Calculated properties

Within DFT (LDA), monoclinic As₅GaIn₅P (space group #6) is found to have a formation energy of -0.22 eV/atom. hexagonal BaS₃Ta(101̄0) surface (space group #194) (11.7 Å thick film) was studied in DFT-r2SCAN (remark: doubtful: it includes the strain energy of another functional's geometry), where its surface energy equals 0.29 J/m2. Within DFT (LDA), the (100) surface of TaNbAsP (space group Imm2) (10.0 Å film) is found to have a density of states within about 0.2 eV of the Fermi energy of 0.561 states/eV per atom. Rb2Au2ICl5 (space group P1) was studied in PET-OMat-S+D3(BJ) (machine-learned potential), where its Hill shear modulus equals 5.18 GPa, its modulus of elasticity (Hill average) equals 13.89 GPa, its maximum zone-centre vibrational frequency of the computational cell equals 327.6 cm⁻¹, its mixing enthalpy with respect to C2/m RbAuI₃ and C2/m RbAuCl₃ equals -1.111 meV per atom, its Poisson's ratio from the Hill-averaged bulk and shear moduli equals 0.339 and its speed of sound (longitudinal, polycrystalline) equals 2.143 km/s. Within DFT-r2SCAN, the (0001) surface of hcp Cu (space group P63/mmc) (4.1 Å film) (remark: doubtful: it includes the strain energy of another functional's geometry) is found to have a surface energy of 1.48 J/m2. In the lab, Cu (Fm-3m) shows a mean surface energy of 1.7 J/m² (approximate, solid-vapour). Within DFT-PBE, tetragonal copper(II) oxide(101) surface (space group #131) (5.1 Å thick film) is found to have a mean nearest-neighbour (NN) spacing of 1.860 Å, a separation of the film's two opposite outermost atomic planes of 3.586 Å and a shortest interatomic distance of 1.835 Å. Within DFT-PBE, rhombohedral CuFe(112̄0) surface (space group #166) (8.7 Å thick film) is found to have a magnetic moment of 1.35 μ_B/atom. Within DFT (LDA), Sn incorporated on the In sublattice (site 1 of 4) in trigonal AlGaIn₄N₆ (space group #156) (6.25% Sn doping) is found to have a unit-cell parameter a of 3.364 Å, a length of lattice vector c of 16.57 Å, an average of the 4 shortest interatomic distances from the doping site of 2.063 Å and a lattice volume change on a per-atom basis of 0.386 %. cubic As₃Li₄PZn₄ (space group #215) was studied in MACE-MPA-0 (machine-learned potential), where its B0 equals 63 GPa. rhombohedral Ge₆N₁₅SeSi₆ (space group #146) was studied in r2SCAN+D3(BJ) (remark: doubtful), where its maximum local spin moment equals 0.026 μB. monoclinic S₄SnTi (space group #10) was studied in rev-vdW-DF2, where its density of states within about 0.2 eV of the Fermi energy equals 0.193 states/eV per atom. monoclinic Al₂Ga₂Hf₃Sc (space group #12) was studied in MACE-MPA-0 (machine-learned potential), where its aggregate shear-wave velocity VS equals 2.657 km/s and its Debye temperature from elastic constants equals 331.9 K. Within DFT-PBEsol, a (010)-oriented surface of diaspore (AlHO₂) (7.1 Å thick film) is found to have a calculated Eg of 3.92 eV. dhcp aluminium(101̄0) surface (space group #194) (4.9 Å thick film) was studied in DFT-PBE (remark: doubtful), where its density of states within about 0.2 eV of the Fermi energy equals 0.454 states/eV per atom. Within GLLB-SC, a two-dimensional (2D) nanosheet of monoclinic Ge₂SSe (space group #11) (N = 2 layers) is found to have a calculated Eg of 1.96 eV. As measured, bulk Ge2SSe (alloy, Pnma) has a band gap of 1.38 eV (polarised absorption and photoreflectance). Within DFT-PBEsol, trigonal Al₃B₄Ga₂N₁₂Sc₃ (space group #143) is found to have a formation energy of -0.96 eV/atom.